DFT results

With PET-OMat-S (machine-learned potential), we obtain for Nb₃C₂As (P6₃/mmc) a mean atomic volume of 13.5 Å3/atom.
Calculations on Ga3BP4 (P-4m2) (+2.25% biaxial strain in the (001) plane) with OFR2 yield a mean atomic volume of 18.3 Å3/atom.
With PET-MAD-S 1.6 (machine-learned potential), we obtain for MoAl₂ (P2/m) a mean atomic volume of 15.3 Å3/atom.
With DFT-PBEsol, we obtain for IrNiGe₂ (Pmc2₁) a mean atomic volume of 14.3 Å3/atom.
With DFT-PBEsol, we obtain for Sc₃Pd₂Ga (P4/mmm) a mean atomic volume of 17.7 Å3/atom.
Calculations on wurtzite InAs (P6₃mc) with DFT (LDA) yield a mean atomic volume of 27.6 Å3/atom. As measured, InAs (F-43m) has a volume of 27.79 Å³/atom (diffraction).
With DFT-HSE06, we obtain for InB₃P₂As₂ (Amm2) a mean atomic volume of 16.0 Å3/atom.
Calculations on Ti₂NiAl₃ (R-3m) with DFT-HSE06 yield a mean atomic volume of 14.7 Å3/atom.
With BLYP, we obtain for Ag₂Pb₂Se₃ (C2/m) (remark: doubtful: it relaxed to a cell whose proportions differ from the given one's by over 8%) a mean atomic volume of 31.5 Å3/atom.
With DFT-PBEsol, we obtain for C49 TiSi₂ (+3% uniaxial strain along [001]) a mean atomic volume of 14.1 Å3/atom. In experiments on unstrained TiSi2 (Fddd), the volume is 14.14 Å³/atom (diffraction).
Calculations on Sc₃Pt₂Zn (P4/mmm) with MS1 yield a mean atomic volume of 17.9 Å3/atom.
With optPBE-vdW, we obtain for Sc₂SiGeSe₆ (R3) a mean atomic volume of 25.8 Å3/atom.
With DFT-PBEsol, we obtain for Ti2B (R3m) a mean atomic volume of 12.9 Å3/atom.
With revTPSS, we obtain for Sr₂AgZn (Fm-3m) a mean atomic volume of 28.7 Å3/atom.
With DFT-r2SCAN, we obtain for LiAgTe (F-43m) a mean atomic volume of 23.9 Å3/atom.
Calculations on CSe (Pnma) (at 1 GPa) with r²SCAN+D3(BJ) yield a mean atomic volume of 23.8 Å3/atom.
Calculations on CsKNa₃H₅ (Cm) with DFT (LDA) yield a mean atomic volume of 17.4 Å3/atom.
With DFT-PBEsol, we obtain for Ca₁₀CuAg (I4/mmm) (+1.2% biaxial strain in the (110) plane) a mean atomic volume of 34.7 Å3/atom.
With TM, we obtain for Ga₃Al₅ (Cmmm) (remark: doubtful: the cell isn't fully relaxed) a mean atomic volume of 16.1 Å3/atom.
With DFT-HSE06, we obtain for SrPb₄S₅ (Immm) a mean atomic volume of 26.8 Å3/atom.
Calculations on SiO₂ (Ibam) (-3.6% uniaxial strain along [100]) with DFT-PBEsol yield a mean atomic volume of 12.8 Å3/atom. Experiment gives unstrained SiO2 (P3221) a volume of 12.54 Å³/atom (diffraction).
Calculations on Sn2Pb2S2TeSe (Pm) (-1.2% uniaxial strain along [100]) with rVV10 yield a mean atomic volume of 29.9 Å3/atom.
With PET-OMat-S (machine-learned potential), we obtain for zinc-blende MgSe (F-43m) (+1.5% biaxial strain in the (001) plane) a mean atomic volume of 27.2 Å3/atom.
With OFR2, we obtain for BaSrLaTaO₆ (Cm) a mean atomic volume of 15.4 Å3/atom.